* CuGa2SiN4 in #187, (0001) plane strained biaxially by +0.75%: DFT-PBEsol volume 10.4 Å³ per atom
* BaSrSb4O12 in #10: DFT-PBE formation energy -1.91 eV per atom
* NaLiTa2O6 in Pmm2: DFT (LDA) (remark: doubtful) hole mass (harmonic mean over directions) 1.691 m_e
* Zr2TiGeO8 in #8, (100) plane strained biaxially by +3%: PET-OMAD-S (machine-learned potential) volume 13.5 Å³ per atom
* hcp lithium in #194, +2% strain along the [11-20] axis, no transverse cell relaxation: AM05 density of states within about 0.2 eV of the Fermi level 0.496 states/eV per atom, mean Fermi velocity 7.615 10⁵ m/s
* InGaN2 in P3m1, at 4 GPa: GFN1-xTB (tight binding) volume 14.4 Å³ per atom
* Y2CdSe4 in #156, at p = 1.5 GPa: DFT-PBEsol electron effective mass 0.74 electron masses
* antiperovskite lithium oxybromide: DFT-PBEsol density 3.179 g/cm³, mean distance to the nearest neighbour 2.131 Å, lattice constant a 3.936 Å, mean distance from the Br site to its 12 nearest neighbours 2.783 Å; vs experiment: a = 4.056 Å (diffraction)
* GeSi11 in C2, +2.25% shear strain between [100] and [010]: DFT-PBEsol electron effective mass 0.34 electron masses
* Sn2CSi2 in R3m: DFT-PBEsol density of states within about 0.2 eV of the Fermi level 0.221 states/eV per atom
* WNb6 in #69, under uniaxial strain of +1.2% in the [100] direction: GFN1-xTB (tight binding) volume 18.6 Å³ per atom
* demicheleite-(Cl) (BiSCl) in Pnma, at 3 GPa: PBE+D3(BJ) hole mass (harmonic mean over directions) 0.580 m_e
* TiPt2Se6 in P-3m1, +2.4% uniaxial strain along [1-100], other dimensions held: DFT (LDA) density of states within about 0.2 eV of the Fermi level 0.269 states/eV per atom
* tin carbide (SnC) in #186, under uniaxial strain of +3% in the [1-100] direction: WC volume 16.7 Å³ per atom
* SrAl2TiO6 in #123: DFT-PBE theoretical smallest direct gap 0.819 eV
* KInP2S7 in #5, (001) plane strained biaxially by -1.5%: HSE06@PBE theoretical smallest direct gap 3.079 eV